formula  symmetry  functional  atomic volume [Å³/atom]  experiment
ZnGa2SiAs4  I-42m  SevenNet-0+D3(BJ) (machine-learned potential)  22  -
rhombohedral Nb2O3  R-3  SevenNet-l3i5+D3(BJ) (machine-learned potential)  14  -
SrZnSb2  Pnma  r2SCAN meta-GGA  28  volume = 28.08 Å³/atom (diffraction)
monoclinic Fe5W3B8  C2  r2SCAN meta-GGA  9  -
monoclinic GaSe  C2/m  r2SCAN+D3(BJ)  25  GaSe (P63/mmc): volume = 24.24 Å³/atom (diffraction)
Ag3O  P-31m  HSE06 hybrid DFT  16  volume = 15.16 Å³/atom (diffraction)
tetragonal NbAl  P4/nmm  TM  17  -
ScTiCu4InGa  P4/mmm  PET-OMat-S (machine-learned potential)  16  -
monoclinic CsCdInP2  C2/m  HSE06 hybrid DFT  31  -
tetragonal TiIr2Ga  I4/mmm  PET-MAD-S 1.6 (machine-learned potential)  14  -
orthorhombic ScPt2Ge  Cmcm  PET-OMAD-S (machine-learned potential)  16  -
ScZrRuCo  F-43m  PET-OMat-S (machine-learned potential)  16  -